Calculated properties

| formula | space group | case | functional | remark | formation energy per atom [eV per atom] | experimental value |
|---|---|---|---|---|---|---|
| CaZn$_{2}$Pd$_{3}$ | P6/mmm | - | PET-OMat-S (machine-learned potential) | - | -0.63 | - |
| ZrTiO4 | C2/m | - | DFT (PBEsol) | - | -3.30 | ZrTiO4 (Pbcn): formation enthalpy -2024.1 kJ/mol (298 K) |
| CdMnTe2 | P312 | - | r2SCAN meta-GGA | not the ground state; doubtful: it includes the strain energy of another functional's geometry | -0.43 | - |
| PtSe2O5 | C2/c | - | r2SCAN+rVV10 | doubtful: it includes the strain energy of another functional's geometry | -0.68 | - |
| GeBi$_{2}$Te$_{4}$ | R3m | - | r2SCAN+rVV10 | - | -0.18 | GeBi2Te4 (alloy, R-3m): formation enthalpy -114 kJ/mol (quantitative DTA) |
| WGeSi | Amm2 | - | DFT (PBE) | doubtful: it includes the strain energy of another functional's geometry | -0.07 | - |
| Ti3VO8 | C2/m | - | r2SCAN meta-GGA | doubtful: it includes the strain energy of another functional's geometry | -3.14 | - |
| Au$_{2}$AlGa$_{3}$ | Pn$\bar{3}$m | - | SevenNet-l3i5 (machine-learned potential) | - | -0.28 | - |
| GdYN2 | P4/mmm | - | DFT (PBEsol) | - | -1.82 | - |
| Pt$_{4}$GeSi$_{3}$ | P2$_{1}$/m | - | DFT (PBEsol) | - | -0.68 | - |
| TiNiGe$_{2}$ | Pmn2$_{1}$ | - | DFT-LDA | doubtful: it includes the strain energy of another functional's geometry | -0.40 | - |
| Ag$_{4}$In$_{3}$Sn | Pmm2 | - | RPBE | doubtful: it includes the strain energy of another functional's geometry | 0.00 | - |
| Sc$_{2}$CO | R$\bar{3}$m | - | r2SCAN meta-GGA | - | -2.18 | - |
| Sc$_{2}$AlGa$_{3}$As$_{6}$ | P31m | - | PET-MAD-S 1.6 (machine-learned potential) | - | -0.62 | - |
| WMoTe$_{4}$ | Pmn2$_{1}$ | - | MACE-MPA-0 (machine-learned potential) | doubtful: it includes the strain energy of another functional's geometry | -0.18 | - |
| PdTa2S3Se3 | - | sheet | DFT (PBE) | - | -0.77 | - |